{"formula": "Li2NiW2O8", "sg": "P-1, no. 2", "case": "-0.5% biaxial strain in the (010) plane", "xc": "LDA+U", "net magnetization [μ_B/atom]": 0.15}
{"formula": "Ba3Cd2As4", "sg": "C2/m, no. 12", "case": "-1.2% uniaxial strain along [010]", "xc": "GGA-PBE", "unit-cell edge length a [angstrom]": 17.32, "unit cell dimension b [angstrom]": 4.598, "c-axis length [angstrom]": 7.451, "mass density [g/cm3]": 5.652, "mean nearest-neighbour distance [angstrom]": 2.920, "shortest Cd–neighbor distance in the first coordination shell [angstrom]": 2.765, "experiment": "Ba3Cd2As4 (C2/m): a = 17.089, b = 4.608, c = 7.304 Å (single crystal, 296 K, single-crystal X-ray diffraction, on the paper's own axes)"}
{"formula": "Cr6ReO12", "sg": "R-3", "xc": "PBE+U", "max. atomic spin moment ms [μB]": 3.030}
{"formula": "NiAs-type chromium monotelluride", "sg": "P63/mmc, no. 194", "case": "spins alternating (0001) planes", "xc": "GGA-PBE", "net magnetization [μ_B/atom]": 0.00, "experiment": "CrTe (hexagonal pyrrhotite structure, P63/mmc): saturation moment per atom = 1.2 μB (0 K)"}
{"formula": "Li4Tl2CS", "sg": "R-3m, no. 166", "xc": "AM05", "atomic volume [Å³ per atom]": 18.2}
{"formula": "CrB-type yttrium monosilicide", "sg": "Cmcm, no. 63", "xc": "PET-OMat-S (machine-learned potential)", "atomic volume [Å³ per atom]": 21.7}
{"formula": "olivine-type Mg2SnS4", "xc": "GGA-PBE", "theoretical Eg^dir [eV]": 2.097, "experiment": "band gap = 2.05 eV (orthorhombic, approximate)"}
{"formula": "BaFCl", "sg": "P4/nmm, no. 129", "xc": "PBE0", "theoretical band gap [eV]": 7.55}
{"formula": "Ga2AlSb3", "sg": "Imm2, no. 44", "xc": "GGA-PBE", "remark": "doubtful: the gap is so narrow that the bands may be inverted", "hole eff. mass (directional harmonic avg.) [m₀]": 0.040}
{"formula": "AuBe5-type ZrNi5", "case": "+2.4% biaxial strain in the (111) plane", "xc": "EAM (force field)", "energy relative to the unstrained structure [meV per atom]": 10.96, "direction-averaged in-plane stress σip (positive for tension) [GPa]": 5.846}
{"formula": "Si3C2", "sg": "Imm2", "xc": "GGA-PBE", "atomic volume [Å³ per atom]": 12.3}
{"formula": "ScTaPd2Ga2", "sg": "Pmc21", "xc": "GGA-PBEsol", "atomic volume [Å³ per atom]": 16.1}
{"formula": "Zr2Ta3C2N3", "sg": "I4mm, no. 107", "xc": "MACE-MPA-0 (machine-learned potential)", "wavenumber of the lowest-lying optical phonon at the Brillouin zone centre (negative if imaginary) [cm⁻¹]": 40.72}
{"formula": "NaMgNdHg", "sg": "F-43m", "xc": "PET-OMat-S (machine-learned potential)", "remark": "not the ground state", "formation enthalpy [eV/atom]": -0.15}
{"formula": "LiZnB2", "sg": "P-6m2, no. 187", "case": "at 6 GPa", "xc": "GGA-PBE", "unit-cell edge length a [angstrom]": 3.788, "c-axis length [angstrom]": 3.180, "mass density [g/cm3]": 3.948, "mean nearest-neighbour distance [angstrom]": 1.888, "shortest Zn–neighbor distance in the first coordination shell [angstrom]": 2.187, "largest Zn–ligand distance in the first coordination shell [angstrom]": 2.187}
{"formula": "MgCdZn2O4", "sg": "Pm, no. 6", "xc": "WC", "electron effective mass m* [m₀]": 0.16}